First-principles data

At the PBEsol+DMFT at 600 K with a fixed double counting, paramagnetic level, CoMn3Ta2 (P63/mmc) (double counting: fixed, bands: pbesol, kelvin: 600) shows a paramagnet's gap by DMFT of 0.0 eV, a mass enhancement by DMFT of 1.64, an electronic heat capacity coefficient γ by DMFT, per formula unit of 41.9 mJ/(mol K²), a paramagnet's largest lasting local moment along one axis by DMFT of 0.78 μB and a largest instantaneous local moment along one axis by DMFT of 2.21 μB.
At the r2SCAN+rVV10 level, B2TeS2 (P2/m) shows a magnetic moment of 0.00 μB/atom.
According to r²SCAN, CrZn3N4 (I-42m) has a shear modulus of 70 GPa and a Young's modulus of 184 GPa.
According to r2SCAN+rVV10, C5N (R-3c) has a formation energy of 0.12 eV/atom.
At the r2SCAN+rVV10 level, Cu3SF (I-4) shows a formation energy of -0.60 eV/atom.
According to r²SCAN, Cu2MgSiS4 (Pmn21) has a magnetic moment of 0.00 μB/atom.
According to r²SCAN, K2CuBi (Cmcm) has a formation energy of -0.31 eV/atom.
At the r2SCAN+U level, Fe2SrSiO5 (P-1) shows a largest atomic moment of 3.41 μB, a magnetisation of 0.00 T and a lead of parallel spins over the best other order of -32 meV per magnetic atom.
At the HSE level, CuCaO2 (C2/m) shows a theoretical band gap of 2.96 eV. Measurements on CuCaO2 (P4/mmm) find a band gap of 1.5 eV.
At the r2SCAN+U level, Zn7Fe22O40 (P1) shows a density of 5.16 g/cm³ and an energy above competing phases of 18 meV/atom.
At the r²SCAN level, ThMgN2 (R-3m) shows a shear modulus of 45 GPa and a Young's modulus of 120 GPa.
At the r²SCAN level, ZnMgS2 (I-42d) shows a density of 3.03 g/cm³, an energy above competing phases of 27 meV/atom and a cohesive energy of 3.58 eV/atom.
According to r²SCAN, CrMgS2 (C2/c) has a magnetic moment of 0.00 μB/atom.
At the r2SCAN+U level, La2NiInO6 (Pmc21) shows a density of 7.05 g/cm³, an energy above competing phases of 30 meV/atom and a states at Fermi level of 0.06 per eV per atom.
At the r²SCAN level, Cs(O2)2Cl (I4/mmm) shows a volume of 25.5 Å³/atom. When Cs(O2)2Cl (F-43m) is measured, the volume is 21.01 Å³/atom (diffraction).
According to HSE, delafossite AlCuO2 (R-3m) (spin polarization neglected) has a theoretical band gap of 3.48 eV.
At the r²SCAN level, AlMgSr2N3 (C2/c) shows a formation energy of -0.99 eV/atom.
At the r²SCAN level, Sr2ZnO2(SeO4) (P21/c) shows a density of 4.51 g/cm³, an energy above competing phases of 36 meV/atom and a cohesive energy of 4.47 eV/atom.
At the r2SCAN+U level, Ti4Cr2FeLi11O18 (C2/m) shows a theoretical band gap of 1.67 eV.
According to r²SCAN, InPd14CoTh4 (C2/m) has a density of 12.06 g/cm³, an energy above competing phases of 62 meV/atom, a cohesive energy of 5.20 eV/atom and a states at Fermi level of 0.24 per eV per atom.
At the r2SCAN+rVV10 level, NbPdS3 (Pm) shows a formation energy of -0.91 eV/atom.
At the r2SCAN+rVV10 level, PNO5 (P21) shows a theoretical least direct gap of 3.53 eV.
According to r²SCAN, Bi2Au3Cs3 (R-3m) has a formation energy of -0.48 eV/atom.
According to r2SCAN+U, VRu2O6 (P21/c) has a volume of 10.2 Å³/atom.